First-principles data

When Hf2Ni2Rh4C (I4/mmm) is calculated with r2SCAN, the elastic shear modulus is 98.0 GPa, the Young's modulus is 258 GPa, the negative ratio of transverse to axial strain is 0.32, the density is 12.4 g/cc, the bulk modulus is 233 GPa and the A_U is 0.21.
When Ag2AuBaZn (Imm2) is calculated with r2SCAN, the elastic shear modulus is 8.9 GPa, the Young's modulus is 25.4 GPa, the negative ratio of transverse to axial strain is 0.42, the density is 8.51 g/cc, the bulk modulus is 54.7 GPa and the A_U is 1.4.
We ran r2SCAN on Ag2GeS2Se2Sr (C2) and found that its elastic shear modulus is 15.8 GPa, its Young's modulus is 42.0 GPa, its negative ratio of transverse to axial strain is 0.33, its density is 5.13 g/cc, its bulk modulus is 37.8 GPa and its A_U is 0.73.
We ran r2SCAN on Mg6Ni (P-1) and found that its elastic shear modulus is 29.6 GPa, its Young's modulus is 73.3 GPa, its negative ratio of transverse to axial strain is 0.24, its density is 2.47 g/cc, its bulk modulus is 46.4 GPa and its A_U is 2.8.
We ran r2SCAN on NaBrO2 (sodium bromite) (P2_1/c) and found that its elastic shear modulus is 10.6 GPa, its Young's modulus is 27.2 GPa, its negative ratio of transverse to axial strain is 0.28, its density is 3.31 g/cc, its bulk modulus is 19.6 GPa and its A_U is 2.2.
We ran r2SCAN on Au8ScZn4 (I4/mmm) and found that its elastic shear modulus is 26.5 GPa, its Young's modulus is 73.2 GPa, its negative ratio of transverse to axial strain is 0.38, its density is 14 g/cc, its bulk modulus is 102 GPa and its A_U is 0.25.
We ran r2SCAN on Al2As2O7Sr (R32) and found that its elastic shear modulus is 27.5 GPa, its Young's modulus is 73.3 GPa, its negative ratio of transverse to axial strain is 0.33, its density is 3.63 g/cc, its bulk modulus is 70.3 GPa and its A_U is 1.5.
When CaIn2N2 (R-3m) is calculated with r2SCAN, the elastic shear modulus is 34.7 GPa, the Young's modulus is 93.6 GPa, the negative ratio of transverse to axial strain is 0.35, the density is 6.28 g/cc, the bulk modulus is 103 GPa and the A_U is 11.
We ran r2SCAN on AgBa6Cu (P-31c) and found that its elastic shear modulus is 6.1 GPa, its Young's modulus is 15.4 GPa, its negative ratio of transverse to axial strain is 0.26, its density is 3.83 g/cc, its bulk modulus is 10.9 GPa and its A_U is 0.16.
We ran r2SCAN+rVV10 on C6H8N2 (P2_1/c) and found that its elastic shear modulus is 6.3 GPa, its Young's modulus is 16.2 GPa, its negative ratio of transverse to axial strain is 0.28, its density is 1.33 g/cc, its bulk modulus is 11.8 GPa and its A_U is 1.7.
We ran r2SCAN on La11O24Y5 (C2) and found that its elastic shear modulus is 46.9 GPa, its Young's modulus is 125 GPa, its negative ratio of transverse to axial strain is 0.33, its density is 5.66 g/cc, its bulk modulus is 124 GPa and its A_U is 0.10.
When spinel MgSe4Y2 is calculated with r2SCAN+rVV10, the elastic shear modulus is 20.7 GPa, the Young's modulus is 55.5 GPa, the negative ratio of transverse to axial strain is 0.34, the density is 4.42 g/cc, the bulk modulus is 58.1 GPa and the A_U is 0.55.
We ran r2SCAN on Si4Ti2V3 (P2_1/c) and found that its elastic shear modulus is 121 GPa, its Young's modulus is 296 GPa, its negative ratio of transverse to axial strain is 0.23, its density is 4.86 g/cc, its bulk modulus is 180 GPa and its A_U is 0.10.
When KO8PrSe2 (P2_1/c) is calculated with r2SCAN, the elastic shear modulus is 25.1 GPa, the Young's modulus is 62.6 GPa, the negative ratio of transverse to axial strain is 0.25, the density is 4.30 g/cc, the bulk modulus is 39.4 GPa and the A_U is 0.62.
When Co3PtSc4 (R-3m) is calculated with r2SCAN, the elastic shear modulus is 66.1 GPa, the Young's modulus is 166 GPa, the negative ratio of transverse to axial strain is 0.26, the density is 7.09 g/cc, the bulk modulus is 113 GPa and the A_U is 0.00.
When Ba4AlGe3 (Pmm2) is calculated with r2SCAN, the elastic shear modulus is 19.4 GPa, the Young's modulus is 48.0 GPa, the negative ratio of transverse to axial strain is 0.24, the density is 4.82 g/cc, the bulk modulus is 29.9 GPa and the A_U is 0.81.
When Al4CuPtY2 (Amm2) is calculated with r2SCAN, the elastic shear modulus is 64.0 GPa, the Young's modulus is 158 GPa, the negative ratio of transverse to axial strain is 0.23, the density is 6.11 g/cc, the bulk modulus is 96.2 GPa and the A_U is 0.62.
We ran r2SCAN+U on NiCr2O4 (nickel chromite) (Ima2) and found that its elastic shear modulus is 64.8 GPa, its Young's modulus is 175 GPa, its negative ratio of transverse to axial strain is 0.35, its density is 5.21 g/cc, its bulk modulus is 189 GPa and its A_U is 0.48. In experiments on NiCr2O4 (I41/amd), the bulk modulus is 183 GPa (powder, 300 K, synchrotron XRD in helium-loaded diamond-anvil cell). In experiments on NiCr2O4 (spinel, Fd-3m), the density is 5.27 g/cm³.
When α-LiNOSi is calculated with r2SCAN, the elastic shear modulus is 90.0 GPa, the Young's modulus is 213 GPa, the negative ratio of transverse to axial strain is 0.18, the density is 2.76 g/cc, the bulk modulus is 110 GPa and the A_U is 0.31.
When Al2Se2Te2Zn (P1) is calculated with r2SCAN+rVV10, the elastic shear modulus is 24.6 GPa, the Young's modulus is 61.7 GPa, the negative ratio of transverse to axial strain is 0.25, the density is 4.67 g/cc, the bulk modulus is 41.1 GPa and the A_U is 1.1.
We ran r2SCAN on MgPdSrZn2 (Imm2) and found that its elastic shear modulus is 20.2 GPa, its Young's modulus is 54.0 GPa, its negative ratio of transverse to axial strain is 0.33, its density is 5.44 g/cc, its bulk modulus is 53.6 GPa and its A_U is 0.43.
When CsF3Tl (Fm-3m) is calculated with r2SCAN, the elastic shear modulus is 12.1 GPa, the Young's modulus is 32.7 GPa, the negative ratio of transverse to axial strain is 0.35, the density is 5.97 g/cc, the bulk modulus is 36.2 GPa and the A_U is 2.5.
We ran r2SCAN on Ag4InLa (F-43m) and found that its elastic shear modulus is 33.8 GPa, its Young's modulus is 89.1 GPa, its negative ratio of transverse to axial strain is 0.32, its density is 8.96 g/cc, its bulk modulus is 82.8 GPa and its A_U is 0.26.
When O2RbY (R-3m) is calculated with r2SCAN, the elastic shear modulus is 52.0 GPa, the Young's modulus is 130 GPa, the negative ratio of transverse to axial strain is 0.25, the density is 5.02 g/cc, the bulk modulus is 86.9 GPa and the A_U is 0.75.